Nb2O5 (I4/mmm) by DFT (PBE) -> average volume per atom 19 Å3/atom; vs experiment: Nb2O5 (C2/c): volume 11.91 Å³/atom (diffraction)